Calculations on Ba2OPo (space group #129) with LDA yield a theoretical E_gap of 1.6 eV.
Calculations on Na2AgAsSe4 (space group I-4) with rev-vdW-DF2 yield a theoretical minimum vertical band gap of 0.807 eV.
With r2SCAN, we obtain for C54 RuAl2 (ε_[010] = +0.75%, uniaxial) (remark: without LO-TO splitting) an ω_max(Γ) of 477 1/cm.
Calculations on ordered In0.25Ga0.75P (space group #156) (-3.6% (10-10) biaxial strain) with LDA yield a volume per atom of 20 Å^3/atom.
With PET-OMat-S (machine-learned potential), we obtain for Mn4InAl (space group Cmmm) an enthalpy of formation of 0.0 eV per atom.
With r2SCAN, we obtain for Ta2Nb2CN (space group #156) an electron-phonon resistivity at 300 K of 20 uOhm cm.
Calculations on L12 Fe3Ge (ε_[111] = -2%, uniaxial) with r2SCAN yield a net magnetic moment μ of 1.9 Bohr magnetons per atom. Measurements on unstrained Fe3Ge (cubic L1_2 (ε1), Pm-3m) find a saturation moment per atom of 1.65 μB (0 K).
Calculations on ordered Cs0.5Rb0.5BiS2 (space group #5) with PBEsol yield a bulk modulus K of 15 GPa.
Calculations on Nb2Pd (space group #69) (+0.5% (100) biaxial strain) with OFR2 yield a density of states N(E) averaged over approximately E_F ± 0.2 eV of 0.714 states/eV per atom, a ⟨v_F⟩ of 5.077 10⁵ m/s, an energy relative to the unstrained structure of 0.351 meV atom⁻¹ and an avg. in-plane stress (+ = tension) of 0.824 GPa.
Calculations on Ni2Ag3 (space group #166) with LDA yield a density of states N(E) averaged over approximately E_F ± 0.2 eV of 0.889 states/eV per atom and a spin polarization near the Fermi level of -35.89 %.
Calculations on ordered RbBr0.2I0.8 (space group #139) with mBEEF yield a hole effective mass (harmonic mean over directions) of 1.628 m_e.
With LAK, we obtain for TaMoSiC3 (space group #156) a density of states N(E) averaged over approximately E_F ± 0.2 eV of 0.452 states/eV per atom.
With PBEsol, we obtain for SrLa2InN (space group #123) a bulk modulus K of 62 GPa.
Calculations on ordered Zr0.25Hf0.75C (space group #47) with HSE06 yield an enthalpy of formation of -1.0 eV per atom.
Calculations on Na3LuO3 (space group Pm-3m) with PET-OMAD-S (machine-learned potential) yield a bulk modulus K of 85 GPa.
Calculations on RbKMgH4 (space group #107) (at 5 GPa) with HSE06 yield a theoretical minimum vertical band gap of 4.885 eV.
Calculations on La4O (space group #221) with r2SCAN yield a frequency of the lowest Γ-point optical mode (negative values denote imaginary frequencies) of 70.19 1/cm.
With PBEsol, we obtain for HgTe (space group F-43m) (-1.5% uniaxial strain along [110]) a volume per atom of 34 Å^3/atom. In the lab, unstrained HgTe (F-43m) shows a volume of 33.50 Å³/atom (diffraction).
Calculations on SrPtGa2 (space group #166) with PET-OMat-S (machine-learned potential) yield an elastic stiffness coefficient c44 of 25.22 GPa, a Poisson's ratio ν_H in the Hill approximation of 0.318, an aggregate compressional wave velocity V_P of 3.540 km s⁻¹, a speed of sound (shear waves, polycrystal) of 1.830 km s⁻¹ and a Debye temperature (elastic) of 215.3 K.
With HISS, we obtain for MoSeTe (space group #164) (in the ZrSeTe lattice) a maximum site-projected spin moment of 2.358 μ_B.
Calculations on RbLi2Bi (space group #160) with PET-OMat-S (machine-learned potential) yield an elastic stiffness coefficient c44 of 0.63 GPa and a Poisson's ratio ν_H in the Hill approximation of 0.316.
With PBEsol, we obtain for CsBeBr3 (space group #12) a volume per atom of 32 Å^3/atom.
Calculations on GeCu2O4 (space group #15) (ε_[100] = +1.2%, uniaxial) with LDA yield a maximum site-projected spin moment of 0.000 μ_B. Measurements on unstrained GeCu2O4 (I41/amd) find an ordered moment of 0.89 μB (for Cu, 2 K, neutron powder diffraction).
Calculations on VTiCN (space group #160) (at 7.5 GPa) with r2SCAN yield a frequency of the lowest Γ-point optical mode (negative values denote imaginary frequencies) of 200.2 1/cm.
Calculations on CaMo2O5 (space group #11) (+3% (100) biaxial strain) with HSE03 (remark: doubtful: the cell isn't fully relaxed) yield a volume per atom of 13 Å^3/atom.
Calculations on Ru4Al3Ge (space group #47) with PET-OMat-S (machine-learned potential) (remark: without LO-TO splitting) yield an ω_max(Γ) of 338 1/cm.
Calculations on Pb4CdS3Se2 (space group I4mm) with PBEsol (remark: without LO-TO splitting) yield an ω_max(Γ) of 211 1/cm.
Calculations on LaNiAl (space group P-62m) with HSE06 (remark: doubtful: it includes the strain energy of another functional's geometry) yield an enthalpy of formation of -0.5 eV per atom.
With r2SCAN, we obtain for ordered InSb0.25P0.75 (space group #8) an enthalpy of formation of -0.3 eV per atom.
Calculations on In2SeBr4 (space group I4/mmm) with LDA (remark: doubtful) yield a ⟨ε_∞⟩ of 6.837 and a long-wavelength index of refraction (isotropic average) of 2.615.
With r2SCAN, we obtain for LaPd2Ga (space group #166) a ρ_0λ within the basal plane of 9.891 10⁻¹⁶ Ω m² and an out-of-plane (c-axis) ρλ product of 18.77 10⁻¹⁶ Ω m².
With HSE06+D3(BJ), we obtain for AuPSe4 (space group P-1) a hole effective mass (harmonic mean over directions) of 1.360 m_e, a Hill shear modulus of 10.18 GPa, a polycrystalline Young's modulus (Hill) of 26.03 GPa and a Poisson's ratio ν_H in the Hill approximation of 0.279.